* Zr3Pt2 (space group P4_2/mnm): r²SCAN computed electronic band gap 0.0 eV
* Sr2SbTe (space group C2/m): HSE06 computed electronic band gap 0.3 eV
* ZnBeS2 (space group R3m): r2SCAN+rVV10 computed electronic band gap 3.2 eV
* LaMgAg2 (space group Fm-3m): r²SCAN computed electronic band gap 0.0 eV
* silver thioarsenate (space group Pmn2_1): HSE06 computed electronic band gap 1.6 eV
* Gd2NiSi2 (space group Cmcm): r²SCAN computed electronic band gap 0.0 eV
* Li5NS (space group P6_3/mmc): HSE06 computed electronic band gap 3.4 eV
* Pt5ZnSi (space group P4/mmm): r²SCAN computed electronic band gap 0.0 eV
* inverse perovskite rubidium auride oxide: HSE06 computed electronic band gap 1.0 eV
* lithium calcium phosphate (space group P31c): r2SCAN0 computed electronic band gap 8.1 eV
* CrThRuO6 (space group P-31c): r2SCAN+rVV10 computed electronic band gap 0.8 eV
* hexagonal Na3Bi (space group P63/mmc): r²SCAN computed electronic band gap 0.3 eV [measured: Na3Bi (P63/mmc): band gap = 0.3 eV (film, 2 layers, 5 K, scanning tunnelling spectroscopy)]